Calculations on a neutral vacant carbon site (site 6 of 8) in Ti₃Si₅C₈ (Pm, monoclinic) (calculated in a cell of 32 atoms) with HISS yield a calculated E_LUMO − E_HOMO of 0.099 eV and a max. atomic spin moment m_s of 0.387 Bohr magnetons. Calculations on Ni substituting for Pt (10-fold site) in Pt8Al21 (I41/a) (1 in 16) with HSE06 hybrid DFT yield a density of states N(E) averaged over approximately E_F ± 0.4 eV of 0.171 states/eV per atom. Calculations on a zinc atom occupying a platinum lattice site (4-fold site) in diplatinum silicide (P31m, trigonal) (1-in-18 replacement) with DFT (PBEsol) yield a substitution energy of 1.02 eV. Calculations on corundum-type vanadium(III) oxide (11-20) (7.2 Å slab) with DFT (PBEsol) (remark: doubtful: the cells may be in different spin or electronic states, so their differences needn't come from the stated change) yield a surface energy σ of 1.47 J m-2. With DFT (PBEsol), we obtain for Sn₂Ca₆NF (Fm-3m, cubic) a cell volume per atom of 22.8 Å3/atom. Calculations on Hg2ZnSTe2 (I-4m2) with PET-OMAD-S+D3(BJ) (machine-learned potential) yield a cell volume per atom of 28.1 Å3/atom. Calculations on a neutral calcium-on-tantalum antisite (site 2 of 2) in TaCa₃O₆ (R-3, rhombohedral) (calculated in a cell of 40 atoms) with BEEF-vdW yield a density of states N(E) averaged over approximately E_F ± 0.4 eV of 1.056 states/eV per atom. With HSE06 hybrid DFT, we obtain for CuLi₆B₄O₁₀ (P1, triclinic) (remark: doubtful) a calculated largest energy gap near the Fermi level of 4.234 eV. Calculations on In₅Ir (Pmma, orthorhombic) with MVS yield a density of states N(E) averaged over approximately E_F ± 0.4 eV of 0.322 states/eV per atom. With PET-OMat-S (machine-learned potential), we obtain for a cadmium atom occupying a magnesium lattice site (next to 4 In and 8 Mg) in ordered Mg₃In₀.₅Al₀.₅ (P4/mmm, tetragonal) (1-in-24 replacement) a substitution energy of 0.01 eV. Calculations on the (100) surface of BaFeRhAs2 (I-4m2) (6.0 Å film) with HSE06 hybrid DFT (remark: doubtful) yield an electron work function of 3.36 eV. With r2SCAN+D3(BJ)-ATM, we obtain for Ag₂GeSSe₂ (Cmc2₁, orthorhombic) an E_form of -0.25 eV atom⁻¹. Calculations on a neutral H interstitial in Si8CGe7 (Cm) (32-atom cell) with HSE12s yield a density of states N(E) averaged over approximately E_F ± 0.4 eV of 0.082 states/eV per atom. With optB86b-vdW, we obtain for the (100) surface of TiNbSb (P4/nmm) (8.8 Å film) an electron work function of 3.93 eV. Calculations on a neutral vacant zinc site in GaZn₂Rh (P4/mmm, tetragonal) (calculated in a cell of 32 atoms) with r2SCAN meta-GGA yield an average outward movement of the atoms coordinating the defect site of -0.045 Å and a displacement d_max of the most displaced host atom of 0.235 Å. Calculations on a neutral tantalum-on-tungsten antisite (next to 6 Se) in W₃TaS₃Se₅ (P3m1, trigonal) (calculated in a cell of 36 atoms) with rev-vdW-DF2 yield a density of states N(E) averaged over approximately E_F ± 0.4 eV of 0.315 states/eV per atom. With SOGGA, we obtain for a (10-10) film of Rh2In2Sn (about 8 Å thick (on the ordered crystal's own axes), with Pb for the outermost In) an electron work function of 4.16 eV. With r2SCAN+D3(BJ), we obtain for the (001) surface of Ba2NbN3 (C2/c) (19.7 Å film) (remark: doubtful: it includes the strain energy of another functional's geometry) a surface energy σ of 0.88 J m-2. Calculations on the (11-20) surface of La2NiCuGe2 (P-6m2) (4.2 Å film) with DFT (PBEsol) yield a density of states N(E) averaged over approximately E_F ± 0.2 eV of 1.108 states/eV per atom. Calculations on a tungsten atom occupying a zinc lattice site in β-NaFeO2-type zinc germanium nitride (1-in-8 replacement) with WC (remark: doubtful: it includes the strain energy of another functional's geometry) yield a substitution energy of 4.84 eV. Calculations on a (110)-cut slab of AuBa₂Sb (thickness: approx. 12 Å, indexing: ordered cell, substitution: Bi for outermost Sb) with HSE06 hybrid DFT yield a calculated E_g of 0.68 eV. Calculations on AlCr₄Nb₅ (P4/mmm, tetragonal) with r2SCAN meta-GGA yield an E_form of 0.09 eV atom⁻¹. Calculations on Al₂GaAsSb₂ (I-4m2, tetragonal) with HISS yield a calculated minimum direct energy gap of 1.364 eV and a hole effective mass m_h* harmonically averaged over directions of 0.189 m0. Calculations on a neutral ytterbium-on-mercury antisite in HgYb (Pm-3m, cubic) (calculated in a cell of 32 atoms) with DFT (PBEsol) (remark: doubtful: the average over energy may be far from the value at the Fermi level itself, and can even change the other way) yield a density of states N(E) averaged over approximately E_F ± 0.4 eV of 5.112 states/eV per atom. Calculations on IrSrBa₂O₆ (C2/m, monoclinic) with DFT (PBEsol) yield a cell volume per atom of 15.4 Å3/atom. When IrSrBa2O6 (R-3m) is measured, the volume is 15.63 Å³/atom (298 K, diffraction). Calculations on a sulfur atom occupying a fluorine lattice site (site 3 of 3) in Sn₂BaF₅I (Pmma, orthorhombic) (1-in-20 replacement) with r2SCAN meta-GGA yield a calculated largest energy gap near the Fermi level of 2.443 eV and a calculated E_LUMO − E_HOMO of 0.396 eV. Calculations on a two-dimensional (2D) nanosheet of YPSe₄ (P-1, triclinic) (number of layers: 1) with HSE06+D3(BJ) yield an average electron effective mass of 0.82 m0. With HSE06 hybrid DFT, we obtain for Sc4AsS4 (I4/m) a density of states N(E) averaged over approximately E_F ± 0.4 eV of 0.245 states/eV per atom. With HSE06 hybrid DFT, we obtain for a neutral Au vacancy (site 4 of 7) in Au12In3Bi (Amm2) (32-atom cell, from the pure elements) (remark: doubtful: it includes the strain energy of another functional's geometry) an energy of formation of 0.39 eV. Calculations on Cu₄Ba₄P₂SbAs (Imm2, orthorhombic) with DFT (PBEsol) yield a cell volume per atom of 24.5 Å3/atom. With mBEEF, we obtain for Sc₃SiSe (001) (P2₁/m, monoclinic) (15.1 Å slab) (remark: doubtful: it includes the strain energy of another functional's geometry) a surface energy σ of 0.74 J m-2. Calculations on a neutral vacant chromium site in Fe₂Mn₅Cr (I4/mmm, tetragonal) (calculated in a cell of 32 atoms) with r2SCAN meta-GGA (remark: doubtful: the cell may not be fully relaxed) yield an average outward movement of the atoms coordinating the defect site of -0.064 Å and a displacement d_max of the most displaced host atom of 0.225 Å.